First-principles data

| Compound | Symmetry | System | Functional | Remark | Result | experiment |
|---|---|---|---|---|---|---|
| trigonal Pt₆Ge₂Si | No. 157 | neutral vacancy on the Ge sublattice, 27-atom supercell | vdW-DF-cx | - | D(E) averaged from about 0.4 eV below to about 0.4 eV above E_F 0.378 states/eV per atom | - |
| orthorhombic ordered Sc₀.₅In₀.₅N | No. 59 | - | GW (G0W0 from PBE) | - | theoretical bandgap 2.81 eV | - |
| trigonal SnSi₂CGe₂ | No. 156 | As substituting for Ge (3-fold site), -2% biaxial strain in the (0001) plane (indexed on the ordered cell), 1 in 8 | DFT-LDA | doubtful: it includes the strain energy of another functional's geometry | substitution energy 0.32 eV | - |
| BiSb2AsSeTe5 | Cm | - | r2SCAN+D3(BJ) | - | BiSb₃SeTe₅–BiAs₃SeTe₅ mixing energy (Cm endmembers as reference) 17.29 meV atom⁻¹ | - |
| ZnPt | - | slab cut parallel to the (001) plane, film thickness ~7 Å | DFT (PBE) | doubtful | D(E) averaged from about 0.2 eV below to about 0.2 eV above E_F 0.369 states/eV per atom | - |
| Hf3C2N | C2/m | (100) surface, 13.7 Å film | DFT (PBEsol) | - | surface energy γ 1.79 J m-2 | - |
| (0001) β-tin nitride surface | - | film 5.2 angstroms in thickness | PBE+D3 | doubtful: it includes the strain energy of another functional's geometry | surface energy γ 1.68 J m-2 | - |
| (112̄0) rhombohedral MgSnSTe surface | No. 160 | film 10.1 angstroms in thickness | DFT-LDA | - | average nearest-neighbor distance 2.586 Å; extent of the slab's atomic coordinates along the surface normal 9.212 Å; shortest interatomic distance d_min 2.433 Å | - |
| rhombohedral Ta₂MoN₃ | No. 155 | - | r2SCAN meta-GGA | - | mass density 13.06 g/cc; average nearest-neighbor distance 2.205 Å; lattice parameter a 5.066 Å; lattice parameter c 8.578 Å; average bond length from Mo to its 6 closest atoms 2.221 Å; average bond length from Ta to its 6 closest atoms 2.208 Å | - |
| AlN | Fm-3m | - | DFT (PBE) | - | theoretical bandgap 4.33 eV | AlN (wurtzite, P63mc): band gap 6.2 eV (300 K, direct) |
| CsNC | Amm2 | - | MACE-MPA-0 (machine-learned potential) | - | E_form -0.35 eV atom⁻¹ | CsNC (Pm-3m): formation enthalpy -27 kcal/mol (298 K) |
| (100) titanium dioxide-II surface | No. 60 | film 9.1 angstroms in thickness | DFT (PBE) | - | electron affinity 5.34 eV | TiO2 (rutile, P42/mnm): electron affinity 4 eV |
| Sc5InN6 | C2/m | neutral N vacancy (next to 1 In and 5 Sc), 24-atom cell, from the pure elements | revPBE | doubtful: it includes the strain energy of another functional's geometry | formation energy E_f 2.90 eV | - |
| (100) orthorhombic VNbS₄ surface | No. 65 | film 16.4 angstroms in thickness | DFT (PBEsol) | - | D(E) averaged from about 0.2 eV below to about 0.2 eV above E_F 0.731 states/eV per atom | - |
| monoclinic Pt₂S₂SeTe | No. 6 | - | r2SCAN+D3(BJ)-ATM | - | D(E) averaged from about 0.4 eV below to about 0.4 eV above E_F 0.210 states/eV per atom | - |
| (010) orthorhombic ThWB₄ surface | No. 65 | film 9.6 angstroms in thickness | PET-OMat-S (machine-learned potential) | - | surface energy γ 2.04 J m-2 | - |
| rhombohedral RuCuAl₄ | No. 166 | neutral Cu antisite on the Ru site, 24-atom supercell, referenced to the pure elements | rVV10 | doubtful: it includes the strain energy of another functional's geometry | formation energy E_f 0.42 eV | - |
| (010) monoclinic In₃Al₂P₂As₃ surface | No. 8 | film 4.1 angstroms in thickness | r2SCAN meta-GGA | - | average nearest-neighbor distance 2.399 Å; extent of the slab's atomic coordinates along the surface normal 2.780 Å; shortest interatomic distance d_min 2.321 Å | - |
| Pt2Mo-type VNi₂ | No. 71 | - | DFT (PBE) | - | D(E) averaged from about 0.2 eV below to about 0.2 eV above E_F 0.846 states/eV per atom; avg. Fermi velocity v_F 3.528 10⁵ m/s | - |
| trigonal Ga₂NP | No. 156 | - | DFT-LDA | - | D(E) averaged from about 0.2 eV below to about 0.2 eV above E_F 0.088 states/eV per atom | - |
| (100) tetragonal ordered Ti₀.₅Zr₀.₅O₂ surface | No. 113 | film 4.8 angstroms in thickness | vdW-DF-cx | - | theoretical bandgap 3.52 eV | bulk Ti0.5Zr0.5O2 (alloy, Pbcn): band gap 3.65 eV (diffuse reflectance at room temperature) |
| rock-salt LaSb | Fm-3m | - | r2SCAN meta-GGA | - | lattice parameter a 6.561 Å | a = 6.488 Å (NaCl type) |
| hcp gold | - | - | EAM (force field) | - | mean atomic volume 16.8 Å3/atom | volume 17.77 Å³/atom (diffraction) |
| monoclinic ordered MoTe₁.₅S₀.₅ | No. 8 | free-standing 2D crystal, 2 monolayers | rVV10 | doubtful | electron affinity 3.87 eV | - |